Computed values

| compound | symmetry | system | experimental value | functional | remark | top optical phonon [cm-1] |
|---|---|---|---|---|---|---|
| scheelite-type BaMoO4 | I41/a | - | highest zone-centre phonon 892 cm⁻¹ (spontaneous Raman) | PET-OMAD-S (machine-learned potential) | without LO-TO splitting | 877 |
| beta-Sn | I41/amd | at 4.5 GPa | Sn (beta-Sn, body-centred tetragonal, I41/amd) at ambient pressure: highest zone-centre phonon 125.1 cm⁻¹ (300 K, Raman scattering) | PBE+D3(BJ) | without LO-TO splitting | 150 |